DFT results

formula  symmetry  system  theory  remark  result  measured
IrCuAl2  P4/mmm, no. 123  Zn replacing Al, 6.25% Zn  r²SCAN  -  cell parameter a 2.970 angstrom; length of lattice vector c 5.975 angstrom; avg. dopant–NN distance (8 neighbors) 2.608 angstrom; lattice volume change on a per-atom basis -0.002 %  -
InGaBi2  R-3m, no. 166  -  GGA-PBE  -  cell parameter a 4.270 angstrom; length of lattice vector c 22.22 angstrom  -
AlGaP2  P-4m2, no. 115  -  GGA-PBE  -  cell parameter a 3.896 angstrom; length of lattice vector c 16.49 angstrom  -
Zr3TiO8  I-42m, no. 121  -  GGA-PBE  -  cell parameter a 5.070 angstrom; length of lattice vector c 10.56 angstrom  -
AlIn3As4  P-43m, no. 215  -  GGA-PBEsol  -  cell parameter a 5.982 angstrom; ρ 5.207 g/cm3; mean nearest-neighbour distance 2.537 angstrom; average distance from As to its 4 nearest neighbors 2.592 angstrom  -
SrCdSnH2  P3m1  -  GGA-PBEsol  -  cell parameter a 4.752 angstrom; length of lattice vector c 4.692 angstrom; ρ 5.804 g/cm3; mean nearest-neighbour distance 2.043 angstrom; minimum nearest-neighbour distance 1.849 angstrom  -
MoNbTe4  P-6m2, no. 187  vanadium replacing Mo, 1 in 4  rev-vdW-DF2  -  cell parameter a 3.612 angstrom; length of lattice vector c 13.70 angstrom; avg. dopant–NN distance (6 neighbors) 2.701 angstrom; lattice volume change on a per-atom basis -0.317 %  -
ZnSiO3  Cm, no. 8  -  GGA-PBE  -  cell parameter a 13.63 angstrom; lattice parameter b 2.784 angstrom; length of lattice vector c 5.931 angstrom  -
In3Ga2AlSb6  P3m1, no. 156  Pb replacing In (site 3 of 3), 1 in 9  r²SCAN  -  cell parameter a 4.517 angstrom; length of lattice vector c 22.10 angstrom; avg. dopant–NN distance (4 neighbors) 2.923 angstrom; lattice volume change on a per-atom basis 1.168 %  -
tetragonal BaFe2As2  I4/mmm  P substituting for As, 25% P  GGA-PBE  doubtful  cell parameter a 3.938 angstrom; length of lattice vector c 12.59 angstrom; avg. dopant–NN distance (4 neighbors) 2.205 angstrom; lattice volume change on a per-atom basis -2.227 %  -
GeSi2N4  Imma, no. 74  -  GGA-PBEsol  -  cell parameter a 5.584 angstrom; lattice parameter b 5.604 angstrom; length of lattice vector c 7.915 angstrom  -
MnPtSb  F-43m  -  GGA-PBEsol  -  cell parameter a 6.141 angstrom  a = 6.201 Å (C1b, slowly cooled from 850 C, ordered)
hexagonal close-packed Ni  -  -  GGA-PBE  -  cell parameter a 2.482 angstrom; length of lattice vector c 4.087 angstrom; ρ 8.939 g/cm3; mean nearest-neighbour distance 2.482 angstrom; minimum nearest-neighbour distance 2.482 angstrom  a = 2.495, c = 4.048 Å (hcp, 298 K); Ni (α): density = 8.9 g/cm³ (293 K)
Sn3Se2S4  -  sheet  GGA-PBE  -  cell parameter a 6.506 angstrom; lattice parameter b 11.27 angstrom; out-of-plane distance between the outermost atoms 3.254 angstrom  -
MoSeTe  P-6m2, no. 187  Bi replacing Te, 1 in 8  r²SCAN+D3(BJ)  -  cell parameter a 3.399 angstrom; length of lattice vector c 13.70 angstrom; avg. dopant–NN distance (3 neighbors) 2.863 angstrom; lattice volume change on a per-atom basis 0.067 %  -
D88 Ti5Si3  -  -  r²SCAN  -  cell parameter a 7.447 angstrom; length of lattice vector c 5.116 angstrom  a = 7.42, c = 5.15 Å (hexagonal, reaction product grain in brazed joint, slight oxygen content, electron diffraction)
NbRu3  P4/mmm, no. 123  Co replacing Ru (site 2 of 2), under -1.6% of biaxial strain in the (001) plane, 1 in 24  GGA-PBEsol  -  cell parameter a 3.788 angstrom; length of lattice vector c 3.901 angstrom; avg. dopant–NN distance (12 neighbors) 2.677 angstrom; lattice volume change on a per-atom basis -0.459 %  -
β-tin Si  I41/amd  In substituting for Si, 6.25% In  GGA-PBEsol  -  cell parameter a 4.828 angstrom; length of lattice vector c 2.710 angstrom; avg. dopant–NN distance (6 neighbors) 2.745 angstrom; lattice volume change on a per-atom basis 5.063 %  -
Ru2Cl3Br3  Amm2, no. 38  Fe replacing Ru, 1 in 8  rVV10  -  cell parameter a 5.852 angstrom; lattice parameter b 10.81 angstrom; length of lattice vector c 6.255 angstrom; avg. dopant–NN distance (6 neighbors) 2.493 angstrom; lattice volume change on a per-atom basis 0.449 %  -
Sb2SSeI2  Pmn2_1, no. 31  Cd replacing Sb (3-fold site), 1 in 8  PBE+D3(BJ)  -  cell parameter a 4.030 angstrom; lattice parameter b 8.602 angstrom; length of lattice vector c 10.29 angstrom; avg. dopant–NN distance (3 neighbors) 2.718 angstrom; lattice volume change on a per-atom basis -0.232 %  -
WMo3S4Se4  P3m1, no. 156  As replacing S (site 2 of 4), 25% As  PBE+D3(BJ)  -  cell parameter a 3.211 angstrom; length of lattice vector c 24.91 angstrom; avg. dopant–NN distance (3 neighbors) 2.573 angstrom; lattice volume change on a per-atom basis 0.286 %  -
antiperovskite Sc3AlC  Pm-3m, no. 221  -  r²SCAN  -  cell parameter a 4.510 angstrom; ρ 3.148 g/cm3; mean nearest-neighbour distance 2.442 angstrom; average distance from Sc to its 2 nearest neighbors 2.255 angstrom  a = 4.48 Å (perovskite)
Ti4C3N  Pm-3m, no. 221  O replacing N, 1 in 4  GGA-PBE  -  cell parameter a 4.311 angstrom; avg. dopant–NN distance (6 neighbors) 2.210 angstrom; lattice volume change on a per-atom basis 0.158 %  -
Sn2GeSSe5  -  ultrathin sheet  GGA-PBEsol  -  cell parameter a 3.708 angstrom; lattice parameter b 19.20 angstrom; out-of-plane distance between the outermost atoms 3.246 angstrom  -
CdBe3SSe3  R3m  -  GGA-PBEsol  -  cell parameter a 7.498 angstrom; length of lattice vector c 9.251 angstrom  -
wurtzite ZnO  P63mc  Ga substituting for Zn, 25% Ga  GGA-PBE  -  cell parameter a 3.326 angstrom; length of lattice vector c 5.359 angstrom; avg. dopant–NN distance (4 neighbors) 2.003 angstrom; lattice volume change on a per-atom basis 3.406 %  -
Sn3GeSi2N8  Pm  -  GGA-PBE  -  cell parameter a 8.334 angstrom; lattice parameter b 3.207 angstrom; length of lattice vector c 8.391 angstrom; ρ 5.053 g/cm3; mean nearest-neighbour distance 1.853 angstrom; cell angle beta (conventional cell) 119.0 degrees  -
GaAlAs2  P3m1, no. 156  Si replacing As (site 1 of 6), 1 in 18  r²SCAN  -  cell parameter a 3.994 angstrom; length of lattice vector c 19.85 angstrom; avg. dopant–NN distance (4 neighbors) 2.429 angstrom; lattice volume change on a per-atom basis 0.087 %  -
GeSi3C4  P3m1, no. 156  N replacing C (site 4 of 4), 1 in 16  GGA-PBEsol  -  cell parameter a 3.113 angstrom; length of lattice vector c 10.16 angstrom; avg. dopant–NN distance (4 neighbors) 1.931 angstrom; lattice volume change on a per-atom basis -0.449 %  -
rutile SnO2  P4_2/mnm, no. 136  Cl replacing O, 1 in 16  GGA-PBEsol  -  cell parameter a 4.879 angstrom; length of lattice vector c 3.274 angstrom; avg. dopant–NN distance (3 neighbors) 2.471 angstrom; lattice volume change on a per-atom basis 6.557 %  -
GeBiSbTe4  -  ultrathin sheet  GGA-PBE  -  cell parameter a 4.324 angstrom; out-of-plane distance between the outermost atoms 10.96 angstrom  -
ThFe2CSi  Cmcm, no. 63  -  GGA-PBEsol  -  cell parameter a 3.867 angstrom; lattice parameter b 10.57 angstrom; length of lattice vector c 6.693 angstrom  a = 3.863 Å (X-ray diffraction, on the paper's own axes)